Q: What does r2SCAN+D3(BJ) give for TiAs₂O₆F₂ [P3̄m1]?
A: The atomic volume is 13.7 Å³/atom.

Task: estimate the HSE06+D3 result for silicon tetrabromide [I4̄3m] (at 2 GPa).
Answer: atomic volume 33.1 Å³/atom
As measured, SiBr4 (P21/c) at ambient pressure has a volume of 33.91 Å³/atom (147 K, diffraction).

Task: estimate the PET-OMAD-S (machine-learned potential) result for V4CuNi3 [Fmm2].
Answer: atomic volume 11.6 Å³/atom

Task: estimate the MACE-MPA-0 (machine-learned potential) result for NbW₂Mo₈ [C2/m] (-1.2% biaxial strain in the (001) plane).
Answer: atomic volume 15.8 Å³/atom

Q: What does LDA give for CoNi2Sn8 [P-1]?
A: The atomic volume is 20.7 Å³/atom.

Task: estimate the r²SCAN result for CeY₃Rh₄P₄ [C2] (-1% biaxial strain in the (001) plane).
Answer: atomic volume 18.5 Å³/atom

Task: estimate the r²SCAN result for In₃NiAl₃Ge₂ [P6̄2m].
Answer: atomic volume 18.7 Å³/atom

Q: What does rVV10 give for C₁₃H₁₀N₄Se₅ [C2] (remark: doubtful: the cells may differ in a second way, such as a distortion that only some of them made, so their differences needn't come from the stated change)?
A: The atomic volume is 12.6 Å³/atom.

Task: estimate the r²SCAN result for SrPbMo2O8 [I-4] (-1.6% uniaxial strain along [001]).
Answer: atomic volume 14.7 Å³/atom

Q: What does r2SCAN+D3(BJ) give for CrIrTe [Cmcm]?
A: The atomic volume is 19.9 Å³/atom.

Q: What does GGA-PBEsol give for Zr₅AlC₂ [P6̄m2]?
A: The atomic volume is 17.5 Å³/atom.

Task: estimate the rev-vdW-DF2 result for TiMo3SSe7 [Pm].
Answer: atomic volume 20.4 Å³/atom

Task: estimate the rVV10 result for C₄H₆N₂S₂Sn [Pmmn] (at 2 GPa).
Answer: atomic volume 12.3 Å³/atom
As measured, C4H6N2S2Sn (Pmmn) at ambient pressure has a volume of 13.92 Å³/atom (174 K, diffraction).

Q: What does BLYP give for InGa4P2N2Sb [Cm]?
A: The atomic volume is 20.7 Å³/atom.

Q: What does LDA give for gold monosulfide [C2/m] (remark: doubtful: it relaxed to a cell whose proportions differ from the given one's by over 8%)?
A: The atomic volume is 19.0 Å³/atom.

Task: estimate the GGA-PBEsol result for thortveitite-type scandium disilicate (at 10 GPa).
Answer: atomic volume 10.9 Å³/atom
When Sc2Si2O7 (C2/m) at ambient pressure is measured, the volume is 11.47 Å³/atom (diffraction).

Task: estimate the MACE-MPA-0 (machine-learned potential) result for zinc-blende SiSn.
Answer: atomic volume 27.3 Å³/atom

Q: What does r²SCAN give for CaMgCo₂Si₂ [P3̄m1]?
A: The atomic volume is 16.1 Å³/atom.

Q: What does PET-OMat-S (machine-learned potential) give for LiBa2CuSb2 [P-6m2]?
A: The atomic volume is 30.8 Å³/atom.

Q: What does MS-B86bl give for TaNiSi₂ [Cmcm] (remark: doubtful: it relaxed to a cell whose proportions differ from the given one's by over 8%)?
A: The atomic volume is 13.5 Å³/atom.

Q: What does r²SCAN give for B2 nickel monoaluminide?
A: The atomic volume is 11.7 Å³/atom.
Experimentally, it has a volume of 11.96 Å³/atom (diffraction).

Q: What does r²SCAN give for LiAuH₂S₂ [Pm]?
A: The atomic volume is 16.4 Å³/atom.

Q: What does GGA-PBEsol give for alpha-NbPd₃ (+1.5% biaxial strain in the (110) plane)?
A: The atomic volume is 15.2 Å³/atom.
Experimentally, unstrained NbPd3 (I4/mmm) has a volume of 15.01 Å³/atom (diffraction).

Task: estimate the GGA-PBEsol result for orthorhombic-I hafnium oxide [Pbca] (-1% uniaxial strain along [100]).
Answer: atomic volume 10.8 Å³/atom
Experimentally, unstrained HfO2 (Pbca) has a volume of 11.04 Å³/atom (diffraction).

Task: estimate the LDA result for carbon ditelluride [Pbcn] (at 0.5 GPa).
Answer: atomic volume 29.4 Å³/atom

Task: estimate the GGA-PBEsol result for Sr₄Sb₂O [I4mm].
Answer: atomic volume 29.9 Å³/atom

Task: estimate the MACE-MPA-0 (machine-learned potential) result for Ti3Mo2Al [P4/mmm].
Answer: atomic volume 16.1 Å³/atom

Q: What does r²SCAN give for SrTaNO₂ [Ima2] (-3% biaxial strain in the (001) plane)?
A: The atomic volume is 12.7 Å³/atom.

Task: estimate the HSE06+D3 result for C₇H₇NO₂S₄ [P2₁/c] (at 3 GPa).
Answer: atomic volume 10.6 Å³/atom
Experiment gives C7H7NO2S4 (P21/c) at ambient pressure a volume of 11.97 Å³/atom (100 K, diffraction).

Task: estimate the HSE result for cesium nitrite [P3₁21].
Answer: atomic volume 20.9 Å³/atom

Q: What does r2SCAN+rVV10 give for K₄NaLiB₂P₄ [Cm]?
A: The atomic volume is 25.3 Å³/atom.

Q: What does GGA-PBEsol give for Mg₃Al₂P₄ [C2/c] (at 6 GPa)?
A: The atomic volume is 17.9 Å³/atom.